crystal; space group; system; method; remark; result; observed
an isolated pair of neutral Li and Cr atoms; -; lowest electronic state found, relative to the separate atoms; scalar-relativistic r2SCAN; not checked against measurements; "interaction energy (0.3 Å apart) 701.4 eV; interaction energy (0.35 Å apart) 478.5 eV; interaction energy (0.4 Å apart) 337.8 eV; interaction energy (0.45 Å apart) 246.4 eV; interaction energy (0.5 Å apart) 184.9 eV; interaction energy (0.6 Å apart) 110.8 eV"; -
ordered Hf0.5Zr0.5O2; Pc, monoclinic; Al atom occupying a Hf lattice site (Al_{Hf}), polar orthorhombic phase, Hf and Zr in alternate (001) planes, charge +1, spin 1, about C1 symmetry, nucleus: O with 2 Zr at 2.04 to 2.16 Å and 1 Hf at 2.05 Å, 2.72 Å from the atom with the most spin; HSE06 hybrid DFT; a lower, rearranged state exists; "isotropic ¹⁷O hyperfine coupling a -6.22 MHz; axial ¹⁷O hyperfine coupling b (A∥ = a + 2b) -3.63 MHz; quadrupole coupling eQVzz/h of ¹⁷O -1.44 MHz; field-gradient asymmetry η 0.43; net spin on the atom (in its Voronoi cell) 0.040 electrons; net s spin on the atom (in its PAW sphere) 0.002 electrons"; -
glassy Ga2O3; -; "O atom (bonded to 2 Ga; to 3 Ga without the defect; 3.74 Å from the defect) at interstitial H (charge -1; as a hydroxyl; nearest metals Ga at 2.4 Å, Ga at 2.4 Å, Ga at 2.8 Å, Ga at 3.0 Å and Ga at 3.3 Å)"; HSE06 on r2SCAN geometries; "such values missed their lab check; a learned potential made the glass; metals trap two of the electrons, and in HSE06 such forms are almost never as stable as charge +1; includes a lasting rearrangement of the glass"; quadrupole coupling C_Q of ¹⁷O 5.26 MHz; -
Cu; Fm-3m; r2SCAN structure; DFT (PBEsol); -; product ρλ of resistivity and mean free path (constant mean free path) 6.56 ×10⁻¹⁶ Ω m²; -
surface reaction NbBr5(ads) + SiCl3(ads) → NbBr4(ads) + SiBrCl3(ads) on Si-terminated NbSi2(10-12); -; -; rev-vdW-DF2; "this method missed its lab check; further bonds break past the saddle"; activation barrier from the separately adsorbed reactants 1.06 eV; -
Hf0.5Zr0.5O2 (polar orthorhombic Pca2₁) doped with Sc on 6.25% of the cation sublattice and charge-balanced by vacancies on 1.56% of O sites; -; (111) film at -1% biaxial strain, one quasi-random Hf15Zr15Sc2O63 cell; r2SCAN meta-GGA; not checked against measurements; "mean static permittivity (at fixed strain) 22.6; static permittivity normal to the film (at fixed strain) 22.9; mean optical permittivity 4.83; static permittivity along the long axis a (at fixed strain) 19.7; static permittivity along b (at fixed strain) 23.8; static permittivity along the polar axis c (at fixed strain) 24.2"; -
low-density a-InGaZnO4 (ρ = 5.24 g/cm³); -; "H atom (of a hydroxyl; nearest O at 0.969 and 2.35 Å; its O has In at 2.12 Å (which has 5 O), In at 2.19 Å (6 O)) at an O vacancy holding two H (charge +2; as one H on metal and a hydroxyl; the missing O was bonded to 2 In and 1 Ga; nearest metals Ga at 1.8 Å, In at 2.3 Å, In at 2.4 Å, Ga at 3.2 Å and In at 3.4 Å)"; LAK on r2SCAN geometries; "such values missed their lab check, which had only other elements; a learned potential made the glass"; "quadrupole coupling C_Q of ²H 0.291 MHz; field-gradient asymmetry η 0.07"; -
cobalt monosilicide; P213, cubic; interstitial Si (Si_{i}); DFT (PBEsol); "the same calculation in r2SCAN missed its lab check on diffusion in compounds; its lowest form is Si on Co's site plus Co interstitial"; "migration barrier 0.77 eV; activation energy of diffusion, formation plus migration (stoichiometric crystal at 300 °C) 7.18 eV; migration barrier counted from the lowest metastable state on its path 0.18 eV; saddle-point energy relative to the unreconstructed defect 0.19 eV"; -
dissociation of adsorbed C2H2 into 2 adsorbed CH on Ir(111) at a B precoverage of 23.3 nm⁻²; -; 1.03 nm² cell; harmonic transition-state theory on r2SCAN+rVV10//rev-vdW-DF2; "the same calculation in rev-vdW-DF2 missed its lab check on clean surfaces' barriers; the surface itself rearranges; the layer rearranges into a lower form than its reference; the saddle has no imaginary mode on a rigid slab; the layer rearranges into a higher form than its reference, and a lower one may exist; the search may have missed a lower arrangement of the layer"; log10 of the backward rate constant in s⁻¹ (300 °C, per site at unit coverages) -9.1; -
lanthanum disilicide; I41/amd, tetragonal; stoichiometric crystal; PBEsol + transition-state theory with r2SCAN vibrations; "the same calculation in r2SCAN missed its lab check on diffusion in compounds; leaves out a mechanism that could be faster; a lower path may exist"; "Arrhenius activation energy at 300 °C of the net-transport (not tracer) diffusivity of whole formula units (along c) 3.87 eV; log10 of the net-transport (not tracer) diffusivity of whole formula units in cm²/s at 100 °C (along c) -52.8; log10 of the net-transport (not tracer) diffusivity of whole formula units in cm²/s at 300 °C (along c) -34.5; log10 of the net-transport (not tracer) diffusivity of whole formula units in cm²/s at 400 °C (along c) -29.4"; -
S-site C in free-standing 1T-HfS2 single layer; -; -; r2SCAN+rVV10; "the same atoms are lower as another defect; a lower bound, as the guest's own compounds aren't counted; not checked against measurements"; "formation energy when neutral (Hf-rich, with C from graphite) 2.75 eV; formation energy when neutral (S-rich, with C from graphite) 5.36 eV"; -
amorphous Si3N4 surface with 4.3 NH2 nm⁻² and 4.3 NH nm⁻²; -; "reaction N-H* + RuCp2 → N-Ru(C5H5)* + CpH (RuCp2 = bis(cyclopentadienyl)ruthenium) at a full inhibitor layer of butanal (bound by butanal → C4H8O*; 0.9 per nm²), 1.16 nm² cell"; r2SCAN+rVV10; "not checked against measurements; its edge-sharing tetrahedra may be unusually reactive; one patch of a glass that a learned potential made; the slab has a lower form"; "transition-state energy (relative to the separated reactants) 1.65 eV; activation barrier (from the adsorbed state) 2.57 eV; shift of the transition-state energy by the inhibitor (inhibited less uninhibited surface, each at its best site) -0.11 eV; reaction energy (from the separated reactants to the adsorbed products) 0.91 eV; reaction energy (from the separated reactants to the separated products) 2.16 eV"; -
tetragonal perovskite lead titanate; -; P atom occupying a Ti lattice site (P_{Ti}); r2SCAN meta-GGA; -; "Bader charge of the P atom (defect charge +1) 3.86 e; Bader charge of the P atom (defect charge -1) 2.39 e"; -
one Ar atom on free-standing monolayer h-BN with a divacancy; -; at the transition state for passing through; r2SCAN+rVV10; bonds of the sheet break open; "deformation energy of the sheet 1.76 eV; net spin moment 0.00 μB"; -
gaseous Ge(O)H2; -; name: dihydridooxogermanium; B2GP-PLYP-D3(BJ)//ωB97X-D3(BJ); "not checked against measurements; the ion is at best metastable"; adiabatic ionization energy 9.92 eV; -
the gas-phase reaction GeH3(tBu) → GeH4 + Me2C=CH2; -; -; transition-state theory on CCSD(T)//PBE0-D3(BJ); not checked against measurements; "log10 of the high-pressure rate constant in s⁻¹ (200 °C) -31.3; log10 of the high-pressure rate constant in s⁻¹ (300 °C) -23.4; log10 of the high-pressure rate constant in s⁻¹ (400 °C) -17.9"; -
bare molybdenum(110); -; "MoCl5 adsorbed on a full inhibitor layer of butanal (bound by butanal → C4H7O* + ½ H2; 5.9 per nm²), less one molecule per cell,, 1.54 nm² cell"; r2SCAN+rVV10; "not checked against measurements; the adsorbed precursor is ionized, so this holds only at about one per cell"; molecular adsorption energy (negative if bound) -1.83 eV; -
MgCu2-type Al2Sc; -; -; r2SCAN meta-GGA; -; lattice constant a 7.557 Å; a = 7.58 Å (powder XRD)
zinc blende boron nitride; -; Si atom occupying a N lattice site (Si_{N}), charge -1, no free-carrier scattering, 1e20 defects/cm³, 300 K, relaxation-time approximation; HSE06 (partly with r2SCAN force constants) + T-matrix and Boltzmann transport; "the same calculation in r2SCAN missed its lab check on dopants that give free carriers; the defect's scattering is probably a little low"; "phonon frequency (below which 50% of the heat is carried) 7.3 THz; phonon mean free path (below which 50% of the heat is carried) 500 nm"; -
amorphous Si28B24N54C8H10 cell representing SiBCN with 8 at.% H; -; reaction Si-C + HF → Si-F + H-C of one molecule with one Si-C bond, at one 1.98 Å bond picked for a low transition state, with the attacked Si bonded to 3 N and 1 C, and the leaving C to 1 B and 3 Si at angles of 97°, 102° and 136° to the bond, in the product; r2SCAN+rVV10; "the glass is a bond-switching model; other bonds change too; the molecule splits at another bond first"; "distance from the attacked Si to the leaving C 2.80 Å; distance from the attacked Si to the molecule's F 1.77 Å; distance from the molecule's F to the transferred H 1.87 Å; distance from the leaving C to the transferred H 1.09 Å"; -
gas-phase dissociative ionization e⁻ + IrCp(NMe3) → IrCp⁺ + NMe3 + 2 e⁻; -; -; PBE0-D3(BJ)//ωB97X-D3(BJ); not checked against measurements; thermochemical threshold energy at 0 K 8.20 eV; -
gas-phase reaction MoF6 + Si(NH2)(OSiH3)3 → Mo(NHSi(OSiH3)3)F5 + HF; -; "second reactant: a molecular model of an amino group on oxide; surface modeled: silicon oxynitride"; ωB97X-D3(BJ); -; "Mo-F distance (reacting bond in the first reactant) 1.82 Å; Mo-F Mayer bond order (reacting bond in the first reactant) 0.97; Hirshfeld charge on the Mo in the first reactant 1.15 e; H-N distance (reacting bond in the second reactant) 1.01 Å; H-N Mayer bond order (reacting bond in the second reactant) 0.93"; -
antipolar orthorhombic (Pbca) HfO2 doped with 3.12 cat.% Ba, charge-compensated by oxygen vacancies on 1.56% of the O sites; -; clamped to the polar phase's (001) plane at +1% biaxial strain, in its own lowest orientation, one quasi-random Hf31BaO63 cell; DFT-LDA; not checked against measurements; calculated band gap (counting any defect levels) 4.05 eV; -
OH/H-terminated Ge(100)-(2×1) (one of each per dimer, all OH on the same side of the dimer row); -; band of the antisymmetric deformation of CH3 bonded to Si (6 modes per cell) at the reacting site after the step O-H* + SiMe3(NMe2) → O-SiMe3* + HNMe2, 1.3 nm² cell; rev-vdW-DF2; the product may have lower forms; harmonic wavenumber (intensity-weighted mean) 1400 cm-1; -
amorphous InZnO_x (In/Zn = 1/3); -; O atom (bonded to 2 In and 2 Zn at 2.02 to 2.30 Å), defect-free, quenched sample 4; LAK on r2SCAN geometries; "such values missed their lab check; a learned potential made the glass"; quadrupole coupling C_Q of ¹⁷O 2.01 MHz; -
gaseous Si(OMe)2(OEt)⁺; -; singlet, cation of: ethoxodimethoxosilicon; ωB97X-D3(BJ); -; "Hirshfeld charge on the Si atom 0.82 e; Hirshfeld charge on each methoxo ligand 0.05 e; Hirshfeld charge on the ethoxo ligand 0.08 e"; -
vapor-phase exchange reaction of ScCl3 with SiH3N(CH3)2 yielding Sc(N(CH3)2)Cl2 and SiH3Cl; -; -; r2SCAN-D4//ωB97X-D3(BJ); not checked against measurements; reaction enthalpy at 298 K 35.9 kJ/mol; -
ScAl; Pm-3m, cubic; Sc_Al-V_Al pair; RPBE + transition-state theory with r2SCAN vibrations; the same calculation in r2SCAN missed its lab check on diffusion in compounds; log10 of the defect's own diffusion coefficient in cm²/s at 300 °C -14.7; -
the gas-phase silylation RuCl4 + Si2H6 → Ru(SiH3)Cl3 + SiH3Cl; -; -; CCSD(T)//ωB97X-D3(BJ); "not checked against measurements; a ground state's spin is unsure; a species has a lower, rearranged form"; reaction enthalpy at 298 K -141.5 kJ/mol; -
isolated Sr⁰–Pb⁰ atom pair; -; lowest electronic state found, positive if the Pb end is positive; scalar-relativistic r2SCAN; -; "dipole moment (1.4 Å apart) -8.07 D; dipole moment (1.5 Å apart) -8.18 D; dipole moment (1.6 Å apart) -8.21 D; dipole moment (1.8 Å apart) -8.31 D; dipole moment (2 Å apart) -8.60 D; dipole moment (2.2 Å apart) -3.96 D"; -
gas-phase ion-pair formation e⁻ + TaCl4(StBu) → TaCl4⁻ + StBu⁺ (rearranged) + e⁻; -; -; B2GP-PLYP-D3(BJ)//ωB97X-D3(BJ); "not checked against measurements; a ground state's spin is unsure"; thermochemical threshold energy at 0 K 7.58 eV; -
*CH3 decomposition to *CH2 + *H over Ru(0001) already covered by 6.9 CH3/nm²; -; 1.02 nm² cell; RPBE//rev-vdW-DF2; -; "activation barrier from the adsorbed reactant 0.70 eV; reverse activation barrier from the separately adsorbed products 0.26 eV; energy of the transition state less that on the clean surface, both relative to the gas 0.71 eV"; -